First-principles data

a (100)-oriented MgZn2Se2Te surface (Imm2) (t_film = 8.3 Å) was studied in HISS, where its electron affinity equals 3.17 eV.
An ultrathin sheet of WMoS3Se (Cm) (number of layers: 1) was studied in r2SCAN+D3(BJ) (remark: doubtful), where its electron affinity equals 4.33 eV.
An ultrathin sheet of ordered GaTe0.5Se0.5 (Pnma) (number of layers: 1) was studied in HSE06+D3, where its electron affinity equals 3.64 eV.
Within LDA, the (11-20) face of mercury zinc telluride (HgZn2Te3) (P3m1) (t_film = 6.6 Å) is found to have an electron affinity of 3.85 eV.
a (11-20)-oriented RbMgSbBr6 surface (P312) (t_film = 10.6 Å) was studied in HSE06, where its electron affinity equals 3.52 eV.
The (110) surface of Ba2Sn3O8 (C2/m) (5.7 Å film) was studied in HSE12, where its electron affinity equals 2.10 eV.
Experiment gives InSe (layered, R3m) an electron affinity of 4.45 eV (few layers). An ultrathin sheet of epsilon-InSe (2 ML) was studied in optB88-vdW, where its electron affinity equals 4.86 eV.
a (110)-oriented Na3BrI2 surface (I4/mmm) (t_film = 12.6 Å) was studied in WC, where its electron affinity equals 2.41 eV.
Within HISS, the (010) surface of Na2AuCoO4 (Amm2) (3.6 Å film) (remark: not the ground state) is found to have an electron affinity of 2.05 eV.
Within PBEsol, a (010)-oriented MgHg2SSe2 surface (Cmc21) (t_film = 10.9 Å) is found to have an electron affinity of 4.66 eV.
Within SCAN+rVV10, the (100) face of calcium platinum oxide (Ca2PtO4) (Pbam) (t_film = 11.4 Å) is found to have an electron affinity of 3.77 eV.
The (110) surface of Bi2OSF2 (Pmc21) (6.9 Å film) was studied in LDA, where its electron affinity equals 4.46 eV.
The Te_Se⁰ defect (site 2 of 4) in a sheet of Hf2PtSe4Te2 (calculated in a cell of 27 atoms) was studied in HISS (remark: doubtful), where its electron affinity equals 4.35 eV.
Within HISS, a (100)-oriented BeZnGe2As4 surface (I-42m) (t_film = 11.1 Å) is found to have an electron affinity of 4.54 eV.
The (010) face of cobalt titanium rhodium selenide (CoTiRhSe4) (Cm) (t_film = 7.0 Å) was studied in HSE06, where its electron affinity equals 4.69 eV.
a (110)-oriented Ag2HgGeS2Te2 surface (Fmm2) (t_film = 12.0 Å) was studied in LDA, where its electron affinity equals 4.53 eV.